Simulation summary

r²SCAN run on Cu3Sn (P6_3/mmc, hexagonal) finished: coefficient of thermal expansion (CTE) in the a direction at 300 K = 22.0 ppm/K, axial thermal expansivity (1/b)(db/dT) at 300 K = 22.0 ppm/K, lattice thermal expansion coefficient (1/c)(dc/dT) at 300 K = 14.2 ppm/K; vs expt.: Cu3Sn (Cmcm): linear thermal expansion coefficient = 19 10⁻⁶/K (polycrystal, 293 K, push-rod dilatometry); Cu3Sn (phase not stated): linear thermal expansion coefficient = 19 10⁻⁶/K (298 K)